Calculated properties

At the PET-OMat-S+D3(BJ) (machine-learned potential) level, Mg3Pb3Se5Te (P3m1) shows a heat of formation of -0.7 eV/atom. According to HSE, lanthanum scandium oxide (LaScO3) (Imma) (remark: doubtful: it includes the strain energy of another functional's geometry) has a heat of formation of -3.7 eV/atom. At the HSE level, YAsS (Pnma) (remark: doubtful: it includes the strain energy of another functional's geometry) shows a heat of formation of -1.8 eV/atom. At the HSE level, TaNi intermetallic (Pm-3m) shows a heat of formation of 0.0 eV/atom. At the PET-OMat-S (machine-learned potential) level, rubidium potassium copper arsenide (RbKCuAs) (P2_1/m) shows a heat of formation of -0.3 eV/atom. At the GGA-PBEsol level, In4AlAs2Sb3 (Imm2) shows a heat of formation of -0.1 eV/atom. At the BEEF-vdW level, Zr6SiP2 (P-62m) shows a heat of formation of -0.9 eV/atom. According to rMS-RPBEl, lanthanum ruthenium selenide (La5RuSe4) (I4/m) (remark: doubtful: it includes the strain energy of another functional's geometry) has a heat of formation of -1.6 eV/atom. According to MACE-MPA-0 (machine-learned potential), MgCdZn2O4 (I-4m2) has a heat of formation of -1.6 eV/atom. At the SG4 level, tin indium telluride (Sn2InTe4) (P2/m) (remark: doubtful: it includes the strain energy of another functional's geometry) shows a heat of formation of -0.2 eV/atom. At the mBEEF level, Ti6MoCo5 intermetallic (Immm) (remark: doubtful: it includes the strain energy of another functional's geometry) shows a heat of formation of -0.5 eV/atom. According to GGA-PBEsol, Y6Rh2Al5GaGe4 (Amm2) has a heat of formation of -0.9 eV/atom. According to PET-OMat-S (machine-learned potential), Sc4AgHg2In intermetallic (R-3m) has a heat of formation of -0.4 eV/atom. According to PET-OMat-S (machine-learned potential), CsTlIn2ICl3 (Pm) (remark: doubtful: it relaxed to a cell whose proportions differ from the given one's by over 8%) has a heat of formation of -1.2 eV/atom. At the r²SCAN level, 2H-YCuO2 shows a heat of formation of -2.6 eV/atom. According to r²SCAN, Cd4Hg2S5Se (P3m1) has a heat of formation of -0.6 eV/atom. According to r²SCAN, Co8NiPt intermetallic (P3m1) (remark: doubtful: it includes the strain energy of another functional's geometry) has a heat of formation of 0.0 eV/atom. At the WC level, cadmium gallium oxide (CdGa2O4) (R3m) (remark: doubtful: it includes the strain energy of another functional's geometry) shows a heat of formation of -1.7 eV/atom. Experimentally, CdGa2O4 (Fd-3m) has a formation enthalpy of -1356 kJ/mol (298 K, Kubaschewski's thermochemical tables). At the SOGGA level, lithium tin chloride (LiSnCl3) (Pm) shows a heat of formation of -1.3 eV/atom. According to r²SCAN, Ba2CoOsO6 (Fm-3m) (remark: not the ground state) has a heat of formation of -2.1 eV/atom. According to r²SCAN, iron carbide (Fe3C2) (Cmcm) (remark: doubtful: it includes the strain energy of another functional's geometry) has a heat of formation of 0.3 eV/atom. According to DFT-LDA, MgInBr3 (Pnma) has a heat of formation of -1.4 eV/atom. According to PET-OMat-S (machine-learned potential), CoPdNi6 intermetallic (P-6m2) has a heat of formation of 0.0 eV/atom. According to GGA-PBEsol, CoPt2Cu2 intermetallic (P-3m1) has a heat of formation of 0.0 eV/atom.